Simulation summary

formula; space group; measured; functional; remark; mean atomic volume [A^3/atom]
HoPO4; I41/amd; volume 11.86 Å³/atom (diffraction); RPBE; -; 12.5
tetragonal Th3Si2; P4/mbm, tetragonal; volume 25.50 Å³/atom (diffraction); PBEsol; -; 24.8
monoclinic chromium(II) sulfide; -; CrS (P63/mmc): volume 14.81 Å³/atom (diffraction); r2SCAN+D4; -; 16.3
tarapacaite (potassium chromate); -; volume 16.84 Å³/atom (diffraction); HSEsol; -; 16.2
Sr(OH)2; Pnma; -; PBE0; -; 11.8
tetragonal SnF4 (tin(IV) fluoride); I4/mmm, tetragonal; volume 13.01 Å³/atom (diffraction); RPBE; it relaxed far from the starting structure; 19.3
orthorhombic PrPt; Pnma, orthorhombic; -; SCAN; -; 24.1
orthorhombic BiMg2VO6; Pnma, orthorhombic; -; B3LYP; -; 13.6
cubic YbB6 (ytterbium hexaboride); Pm-3m, cubic; -; MS2; -; 9.8
Rb4Ge(P2Se6)2; Pca21; volume 30.18 Å³/atom (293 K, diffraction); B3LYP; it relaxed far from the starting structure; 36.6
Li2TiGeO5; P4/nmm; -; PBE+D3; -; 10.8
pyrite-type nickel diselenide; -; volume 17.67 Å³/atom (diffraction); r2SCAN+D4; -; 18.0
orthorhombic PrNi; Cmcm, orthorhombic; volume 22.06 Å³/atom (diffraction); HSE06+D3; -; 20.8
cubic Gd2O3 (gadolinium oxide); Ia-3, cubic; volume 15.70 Å³/atom (diffraction); PBE; -; 16.0
orthorhombic K4Nb2S11; Pca21, orthorhombic; volume 25.87 Å³/atom (293 K, diffraction); r2SCAN0; -; 26.3
carlinite (thallium(I) sulfide); -; volume 28.91 Å³/atom (diffraction); r2SCAN+D4; -; 29.6